Computed values

r2SCAN run on WC-type TaN finished: volume = 10.8 Å³ per atom; vs lab value: volume 10.78 Å³/atom (diffraction)
r2SCAN run on BaGa2HfO6 (space group R-3) finished: volume = 15.0 Å³ per atom
PET-OMat-S (machine-learned potential) run on ZrNbPd12Sb2 (space group I4/mmm), +0.8% uniaxial deformation along [100] finished: volume = 16.4 Å³ per atom
PBEsol run on Rb3MnO4 (space group I-42m) finished: volume = 20.4 Å³ per atom
PBEsol run on MgLaYAl (space group F-43m) finished: volume = 26.0 Å³ per atom
MACE-MPA-0 (machine-learned potential) run on BaSrPbRuO6 (space group F-43m) (remark: not the ground state) finished: volume = 15.1 Å³ per atom
HSE06 run on BaSrCuAsO (space group P-1) finished: volume = 23.0 Å³ per atom
PET-OMat-S (machine-learned potential) run on WCo3Si4 (space group R3) finished: volume = 12.2 Å³ per atom
r2SCAN run on Al4ZrGeO10 (space group Amm2) finished: volume = 10.5 Å³ per atom
HSE06 run on CsKSF6 (space group P312) finished: volume = 22.0 Å³ per atom
PBEsol run on rocksalt PbS, +0.5% (110) biaxial strain finished: volume = 25.8 Å³ per atom; vs lab value: unstrained PbS (Fm-3m): volume 25.98 Å³/atom (200 K, diffraction)
PBEsol run on Al7P2N3Sb2 (space group Cm) finished: volume = 16.9 Å³ per atom
r2SCAN run on Ga2Au2Sn (space group P3m1) finished: volume = 21.3 Å³ per atom
HSE06 run on kesterite CdCu2GeSe4 finished: volume = 23.5 Å³ per atom
MACE-MPA-0 (machine-learned potential) run on MoRuIrO6 (space group P-3m1) finished: volume = 10.1 Å³ per atom
PBEsol run on CdGa4Sb4Se (space group R3m) finished: volume = 28.5 Å³ per atom